First-principles data

Q: What does WC give for ZrN [P63/mmc] (-0.5% biaxial strain in the (0001) plane)?
A: The N(E) within ~0.2 eV of EF is 0.279 states/eV per atom.

Q: What does r²SCAN+rVV10 give for MgCdZn2O4 [P4mm]?
A: The N(E) within ~0.2 eV of EF is 0.055 states/eV per atom.

Q: What does r2SCAN meta-GGA give for RbC₈ (rubidium carbide) [P6/mmm]?
A: The N(E) within ~0.2 eV of EF is 0.228 states/eV per atom.

Task: estimate the DFT (PBE) result for HfSi₂CGe₂ [P3m1].
Answer: N(E) within ~0.2 eV of EF 0.420 states/eV per atom

Task: estimate the WC result for intermetallic AgCu₂Al [F4̄3m] (under 1.5 GPa pressure).
Answer: N(E) within ~0.2 eV of EF 0.259 states/eV per atom and average Fermi velocity 12.66 10⁵ m/s

Q: What does DFT (PBEsol) give for intermetallic GaPt₇ [Fm3̄m]?
A: The N(E) within ~0.2 eV of EF is 1.129 states/eV per atom, the Hill-averaged shear modulus GH is 72.28 GPa, the aggregate Young's modulus Y (VRH) is 199.1 GPa, the elastic stiffness constant C11 is 345.5 GPa, the elastic stiffness constant C12 is 232.3 GPa and the elastic stiffness constant C44 is 85.12 GPa.

Q: What does DFT (PBEsol) give for PtNi [Pmmn]?
A: The N(E) within ~0.2 eV of EF is 1.523 states/eV per atom, the degree of spin polarisation around EF is -56.04 %, the highest spin magnetic moment among all atomic sites is 0.733 μB, the unscreened plasma energy averaged over polarisation directions is 6.094 eV and the mean ρ0 × λ over crystal directions is 5.822 10⁻¹⁶ Ω m².
Measurements on Ni0.5Pt0.5 (alloy, Fm-3m) find an ordered moment of 0.28 μB (for Ni, magnetic diffuse neutron scattering).

Q: What does AM05 give for intermetallic PtAg [P6̄m2] (uniaxial ε_[0001] = +2.25%, ε⊥ = 0)?
A: The N(E) within ~0.2 eV of EF is 0.394 states/eV per atom, the average Fermi velocity is 8.712 10⁵ m/s, the strain energy is 6.894 meV/atom and the σ_uniaxial (tensile > 0) is 6.206 GPa.

Q: What does PW91 give for a sheet of VSe₂ (vanadium selenide)?
A: The N(E) within ~0.2 eV of EF is 0.496 states/eV per atom, the degree of spin polarisation around EF is -10.41 % and the highest spin magnetic moment among all atomic sites is 0.670 μB.

Q: What does DFT (PBEsol) give for NbTa [Cmmm]?
A: The N(E) within ~0.2 eV of EF is 1.390 states/eV per atom and the average Fermi velocity is 5.420 10⁵ m/s.

Task: estimate the DFT (PBE) result for TiZr₂NbSi₄ (titanium zirconium niobium silicide) [Pmmm] ((001)-plane biaxial strain: +2.4%).
Answer: N(E) within ~0.2 eV of EF 0.529 states/eV per atom

Q: What does DFT (PBEsol) give for WSO₆ [P4/mmm]?
A: The N(E) within ~0.2 eV of EF is 0.452 states/eV per atom.

Task: estimate the PBE+D3(BJ) result for intermetallic Ba₃Ca₂Bi₃ [P4̄m2].
Answer: N(E) within ~0.2 eV of EF 0.628 states/eV per atom

Q: What does PBE+D3(BJ) give for TaPtSe4 [P2/m] (at 2 GPa)?
A: The N(E) within ~0.2 eV of EF is 0.576 states/eV per atom.

Task: estimate the r²SCAN+rVV10 result for intermetallic Ti₃W₄ [Fmmm] (+1.6% axial strain in the [001] direction).
Answer: N(E) within ~0.2 eV of EF 1.119 states/eV per atom

Q: What does DFT (PBE) give for Co [Fm3̄m]?
A: The N(E) within ~0.2 eV of EF is 1.192 states/eV per atom, the average Fermi velocity is 3.673 10⁵ m/s, the degree of spin polarisation around EF is -74.48 %, the Hill-averaged shear modulus GH is 101.0 GPa, the aggregate Young's modulus Y (VRH) is 261.8 GPa and the elastic stiffness constant C11 is 291.8 GPa.
Experiment gives Co (Fm-3m) a Young's modulus of 199.7 GPa (β (fcc), 298 K) and a C11 of 225 GPa (298 K). Experiment gives Co (P63/mmc) a shear modulus of 75 GPa.

Q: What does r2SCAN meta-GGA give for intermetallic Cd₇Al [P4/mmm]?
A: The N(E) within ~0.2 eV of EF is 0.330 states/eV per atom.

Task: estimate the DFT (PBEsol) result for intermetallic Fe₄CoPt₂Ni [Amm2] (shear strain of +1.8% between the [001] and [010] directions).
Answer: N(E) within ~0.2 eV of EF 1.008 states/eV per atom, degree of spin polarisation around EF -46.53 %, highest spin magnetic moment among all atomic sites 2.643 μB, strain energy 0.858 meV/atom and shear stress σs 1.169 GPa

Q: What does r2SCAN meta-GGA give for ThTc2Si2 [I4/mmm] (-0.8% biaxial strain in the (001) plane)?
A: The N(E) within ~0.2 eV of EF is 0.901 states/eV per atom, the strain energy is 1.073 meV/atom and the average in-plane stress (tensile positive) is -0.709 GPa.

Q: What does r2SCAN meta-GGA give for SnCSi₆ [R3m] ((0001)-plane biaxial strain: +1.5%) (remark: doubtful)?
A: The N(E) within ~0.2 eV of EF is 0.056 states/eV per atom.

Q: What does DFT (PBE) give for CdSiS₂ [P6̄m2]?
A: The N(E) within ~0.2 eV of EF is 0.198 states/eV per atom.

Task: estimate the DFT-LDA result for TiPtSe₄ (titanium platinum selenide) [P3̄m1] (under biaxial strain of +2% in the (0001) plane, other dimensions fixed).
Answer: N(E) within ~0.2 eV of EF 0.314 states/eV per atom

Q: What does AM05 give for intermetallic TiTaRu₂ [P4/mmm]?
A: The N(E) within ~0.2 eV of EF is 0.769 states/eV per atom and the average Fermi velocity is 3.486 10⁵ m/s.

Task: estimate the LDA (VWN) result for CdBeTiPb2 [P4/nmm] (remark: doubtful).
Answer: N(E) within ~0.2 eV of EF 0.865 states/eV per atom